At the hybrid DFT (HSE06) level, BiB3O6 (BIBO) [C2221] shows a V/N of 12.5 Å³ per atom. When BiB3O6 (C2) is measured, the volume is 11.13 Å³/atom (diffraction).
At the PBE0 level, orthorhombic lead(II) zirconate shows a V/N of 14.3 Å³ per atom. Measurements on PbZrO3 (Pbam) find a volume of 14.25 Å³/atom (300 K, diffraction).
According to r2SCAN+rVV10, OsAs2P2 [P21/c] has a V/N of 17.0 Å³ per atom.
According to r2SCAN+rVV10, Sr2AuO3 [C2/m] has a V/N of 16.0 Å³ per atom.
At the hybrid DFT (HSE06) level, CuBe2GaS4 [I-4] shows a V/N of 16.4 Å³ per atom.
According to r2SCAN+U, Ca2CuTeO6 [P21/c] has a V/N of 11.8 Å³ per atom.
At the r2SCAN+rVV10 level, Li2CdSnS4 [Pmn21] (no spin) shows a V/N of 22.4 Å³ per atom. As measured, Li2CdSnS4 (Pmn21) has a volume of 22.48 Å³/atom (296 K, diffraction).
At the hybrid DFT (HSE06) level, Cu12Ti4SiO16 [I23] shows a V/N of 19.6 Å³ per atom.
According to DFT (r2SCAN), YGe5 [Cmmm] has a V/N of 20.4 Å³ per atom.
At the r2SCAN+U level, CsK2Na3Mo6O12 [P-3m1] shows a V/N of 13.2 Å³ per atom.
According to r2SCAN+rVV10, KGeNbO5 [Pna21] has a V/N of 15.3 Å³ per atom.
At the DFT (r2SCAN) level, Ni2RhIr2 [Immm] shows a V/N of 12.8 Å³ per atom.